Simulation summary

Calculations on NaLiTaNbO6 (space group R3) with r2SCAN meta-GGA yield an average volume per atom of 11.3 Å^3/atom.

Calculations on WMoO6 (space group Pm) with rev-vdW-DF2 yield an average volume per atom of 12.7 Å^3/atom.

Calculations on MgCdSSe (space group Pmm2) with r2SCAN+rVV10 yield a hole eff. mass (directional harmonic avg.) of 0.454 m_0.

With HSE03, we obtain for c-hafnium(IV) nitride a calculated widest band gap in the vicinity of the Fermi level of 1.701 eV and a calculated E_gap (HOMO-LUMO) of 1.701 eV. Measurements on it find a band gap of 1.8 eV (at an unstated temperature, by x-ray absorption and emission).

With r2SCAN meta-GGA, we obtain for CdZnSe2(11-20) (space group P3m1) (4.1 Å thick film) an E_vac − E_CBM of 3.44 eV.

With DFT (PBE), we obtain for Mn4CoNiCu2Sb4 (space group I-42m) a density of electronic states g(E) within roughly 0.4 eV on either side of the Fermi level of 0.317 states/eV per atom, a DOS spin polarization near EF of 37.04 % and a maximum local spin moment of 3.647 μ_B.

Calculations on a neutral missing Li atom (VLi) in a sheet of LiOH (lithium hydroxide) (24-atom supercell, referenced to the pure elements) with r2SCAN meta-GGA yield a formation energy of 5.51 eV.

Calculations on NaAlSSe(11-20) (space group R3m) (16.2 Å thick film) with DFT-LDA yield a surface energy per unit area of 0.60 J/m2.

Calculations on Ruddlesden-Popper barium orthostannate(001) (6.6 Å thick film) with DFT (PBEsol) yield a calculated lowest direct band-gap energy E_dir of 2.440 eV.

Calculations on a neutral missing O atom (VO) (site 2 of 5) in MgZn4O5 (space group R3m) (30-atom supercell, referenced to the pure elements) with r2SCAN meta-GGA yield a formation energy of 5.80 eV.

With HSE06@PBE, we obtain for CaMg3F8 (space group Immm) a calculated electronic band gap of 8.86 eV.

With r2SCAN+rVV10, we obtain for a neutral Pb-on-P antisite defect (PbP) in PbCdPF (space group P4/nmm) (32-atom host supercell) a mean outward relaxation of the nearest neighbours around the defect of 0.047 Å and a largest atomic shift in the host crystal of 0.129 Å.

Calculations on neutral O at an interstitial site (O_{i}) in CdHgSe2 (space group P1) (24-atom supercell, referenced to the pure elements) with r2SCAN+D4 (remark: doubtful: it includes the strain energy of another functional's geometry) yield a formation energy of 0.22 eV.

With DFT-LDA, we obtain for a neutral missing As atom (VAs) in Al2PAs (space group P-4m2) (32-atom host supercell) (remark: doubtful: the moment doesn't fit the electron count, so bands are partly filled on this k-mesh) a net spin magnetic moment per cell of 0.831 μ_B and a maximum local spin moment of 0.037 μ_B.

With MS2, we obtain for the (11-20) surface of SnGeSeTe (space group R3m) (8.5 Å film) an E_vac − E_CBM of 4.10 eV.

Calculations on MnGaGe (space group P4/nmm) with DFT-LDA yield a density of electronic states g(E) within roughly 0.2 eV on either side of the Fermi level of 0.717 states/eV per atom, a DOS spin polarization near EF of -51.54 % and a maximum local spin moment of 1.775 μ_B. In the lab, it shows an ordered moment of 1.66 μB (Cu2Sb type, for Mn, M(I) site).

With DFT-LDA, we obtain for CuAlSe2 (space group Amm2) a density of electronic states g(E) within roughly 0.4 eV on either side of the Fermi level of 0.197 states/eV per atom.

With DFT (PBEsol), we obtain for Mn2SSe(11-20) (space group P3m1) (8.0 Å thick film) (remark: not the ground state) an E_vac − EF of 4.67 eV.

With HSE06@PBE, we obtain for α-lead difluoride(001) (space group Pnma) (11.5 Å thick film) a VBM depth below vacuum of 7.35 eV.

Calculations on a freestanding sheet of NbSnPtS6 (space group Cm) (thickness of 2 layers) with PBE+D3(BJ) (remark: doubtful) yield an E_vac − EF of 5.02 eV.

Calculations on 2H-MoS2 (space group P63/mmc) (under +0.75% of biaxial strain in the (0001) plane) with PBE+D3(BJ) yield a calculated widest band gap in the vicinity of the Fermi level of 0.765 eV and a calculated E_gap (HOMO-LUMO) of 0.765 eV.

Calculations on PdSeS(100) (space group P212121) (8.4 Å thick film) with HSE06 hybrid DFT (remark: doubtful: the step to a band edge, which was taken from another method's bands, may not hold here) yield an E_vac − E_CBM of 5.25 eV.

Calculations on a (10-10) film of PdAuSn2 (about 15 Å thick, with Sb for the outermost Sn) with r2SCAN meta-GGA yield an E_vac − EF of 4.76 eV.

Calculations on a freestanding sheet of TiSnS2Se2 (space group P2/m) (1L) with r2SCAN+rVV10 (remark: doubtful: it includes the strain energy of another functional's geometry) yield a ΔEf of -0.84 eV per atom.

Calculations on a neutral O interstitial in TiS2 (space group P-3m1) (27-atom cell, S-rich) with PBE+D3(BJ) yield a formation energy of -0.32 eV.

Calculations on InAl4P3As2(100) (space group Imm2) (4.0 Å thick film) with r2SCAN meta-GGA (remark: doubtful: it includes the strain energy of another functional's geometry) yield a surface energy per unit area of 0.72 J/m2.

With DFT (PBEsol), we obtain for Li2TaNbO6 (space group R-3) an average high-frequency dielectric constant of 6.071, a n_avg (long-wavelength limit, mean over directions) of 2.464 and an optical birefringence (extraordinary minus ordinary) of 0.119.

Calculations on a freestanding sheet of ScGeSbTe4 (space group R3m) (1L) with LDA+SOC (remark: doubtful) yield a VBM depth below vacuum of 4.99 eV.

Calculations on the (101) surface of RuNiSi4 (space group P4/mmm) (9.6 Å film) with DFT (PBE) yield a mean NN distance of 2.352 Å, a slab thickness between the outermost nuclei of 7.768 Å and a shortest nearest-neighbor distance of 2.301 Å.

Calculations on S substituting for Se in TaSe2 (space group P63/mmc) (1 in 16) with optB88-vdW (remark: doubtful) yield a density of electronic states g(E) within roughly 0.4 eV on either side of the Fermi level of 0.646 states/eV per atom.

Calculations on Pb2MoWO8 (space group I-4) with DFT (PBEsol) yield a hole eff. mass (directional harmonic avg.) of 1.366 m_0, a modulus of rigidity (Hill average) of 26.02 GPa, an isotropic Young's modulus in the Voigt–Reuss–Hill (VRH) scheme of 69.93 GPa, a highest Gamma-point phonon wavenumber of the calculated cell of 896.4 cm-1, an energy of mixing ΔE_mix (reference states: PbMoO4 and PbWO4, both in space group I41/a) of 0.192 meV/atom and a Poisson's ratio from the Hill-averaged bulk and shear moduli of 0.344.

Calculations on CsRbHfF6 (space group P3m1) with DFT (PBEsol) yield a calculated electronic band gap of 6.99 eV.